First-principles data

Formula & Symmetry & System & Method & Result & experiment \\
\hline
BaSrO2 & R-3m & - & HSEsol & formation energy -2.74 eV atom⁻¹ & - \\
GdZnBr4Cl & P4/n, no. 85 & - & r²SCAN & volume 30.9 A^3/atom & - \\
Ca(OH)2 & Pnma & - & GGA-PBE & crystal density 2.22 g/cc; cohesive energy (E_coh) 4.40 eV atom⁻¹ & Ca(OH)2 (P-3m1): cohesive energy 2097.9 kJ/mol (298 K, enthalpy of atomisation at 298.15 K); Ca(OH)2 (portlandite, P-3m1): density 2.26 g/cm³ \\
Na3LuO3 & P63/mmc, no. 194 & - & DD-r2SCANH with spin-orbit coupling & calculated bandgap energy 4.08 eV & - \\
Ir2PoI5 & P1, no. 1 & no spin & r2SCAN+rVV10 & crystal density 7.74 g/cc; cohesive energy (E_coh) 3.27 eV atom⁻¹ & - \\
B2 ScCd & - & - & r²SCAN & shear modulus G 37 GPa; modulus of elasticity 94 GPa & - \\
LTO La2NiO4 & - & - & PBE+U & volume 14.1 A^3/atom & volume 13.44 Å³/atom (diffraction) \\
Rb2W3Mo3S6 & P-6, no. 174 & - & r2SCAN+rVV10 & formation energy -0.84 eV atom⁻¹ & - \\
EuRhAs & P63/mmc, no. 194 & - & r²SCAN & net magnetization 0.00 Bohr magnetons per atom & - \\
LaIrIn2 & Cmcm, no. 63 & - & r²SCAN & crystal density 9.96 g/cc; cohesive energy (E_coh) 4.66 eV atom⁻¹; DOS at EF 0.46 per eV per atom & - \\
Hf2GeO2 & P-3m1, no. 164 & - & r²SCAN & shear modulus G 89 GPa; modulus of elasticity 230 GPa & - \\
LiMnP & P4/nmm, no. 129 & - & r²SCAN & calculated minimum direct band gap 1.18 eV & - \\
CrF2 & P4/nbm, no. 125 & - & GGA-PBE & net magnetization 0.00 Bohr magnetons per atom & - \\
LiEu4MgN2 & R-3m & - & r²SCAN & volume 25.0 A^3/atom & - \\
Cu2FeSiSe4 & I-42m, no. 121 & - & r²SCAN & max. atomic moment 3.29 μB; magnetisation μ0M 0.00 T & - \\
K3Mo2Cl9 & R3, no. 146 & - & GGA-PBE & formation energy -1.43 eV atom⁻¹ & - \\
ZnCrSe2 & I-42d & - & GGA-PBE & formation energy -0.39 eV atom⁻¹ & - \\
Zn3MnO4 & P3m1, no. 156 & - & r2SCAN+U+rVV10 & formation energy -1.75 eV atom⁻¹ & - \\
C15b Laves phase MgCu4Sn & - & - & r²SCAN & crystal density 7.73 g/cc; energy above the lowest-energy combination of other phases -23 meV per atom; cohesive energy (E_coh) 3.54 eV atom⁻¹; DOS at EF 0.14 per eV per atom & - \\
Tl3CoCl6 & P21/c, no. 14 & - & r2SCAN+U & formation energy -1.05 eV atom⁻¹ & - \\
TiRhGe & F-43m, no. 216 & - & r²SCAN & formation energy -0.70 eV atom⁻¹ & - \\
LuSnGe & Cmcm & - & r²SCAN & calculated bandgap energy 0.00 eV & - \\
MnSeS & Pmn21, no. 31 & - & r²SCAN & largest altermagnetic splitting between spin-up and spin-down bands 0.39 eV; avg. altermagnetic splitting ΔE_avg 0.075 eV; energy gain of the most stable altermagnetic configuration over the lowest non-altermagnetic one 20.3 meV per magnetic atom & - \\
CeRhPd2 & P4/mmm & - & r²SCAN & formation energy -0.78 eV atom⁻¹ & - \\